DFT (PBEsol) predicts that a neutral Rh-on-Cu antisite in Rh2CuSi (P4/mmm) (32-atom cell) has a N(E) within ~0.4 eV of EF of 0.623 states/eV per atom. N12-SX gives the (1 1 0) surface plane of Cd1 S1 (No. 136) (thickness t = 17.5 Å) an electron affinity (EA) of 4.68 eV. Experiment gives Cd1 S1 (P63mc) an electron affinity of 4.8 eV (single crystal, photoemission). DFT-LDA gives a neutral H interstitial in Ag3GaAl2 (Pmmn) (24-atom cell, from the pure elements) (remark: doubtful: it includes the strain energy of another functional's geometry) an E_f of 0.46 eV. PET-OMat-S (machine-learned potential) predicts that a neutral Va_Cu center in Au7 Cu2 (No. 189) (supercell size: 27 atoms, chemical potential limit: Au-rich) has an E_f of 0.31 eV. SevenNet-0 (machine-learned potential) predicts that Ba1 Cu1 Sn1 (No. 12) (remark: doubtful: it relaxed to a cell whose proportions differ from the given one's by over 8%) has a modulus of rigidity (Hill average) of 13.73 GPa, an aggregate Young's modulus Y (VRH) of 35.92 GPa, a Poisson's ratio (Voigt–Reuss–Hill average) of 0.308, an aggregate compressional wave velocity VP of 2.827 km s⁻¹, a polycrystalline shear wave velocity of 1.488 km s⁻¹ and an elastic Debye temperature θD of 162.1 K. HLE17 gives TiPd2 (I4/mmm) a N(E) within ~0.4 eV of EF of 0.664 states/eV per atom. HSE06 hybrid DFT predicts that Ag1 Ho1 Te2 (No. 113) has a magnetic moment per atom of 1.00 μB per atom. r2SCAN meta-GGA gives Hf2 Mg1 Pd9 (No. 123) a unit-cell edge length a of 3.971 Å and a unit-cell edge length c of 11.89 Å.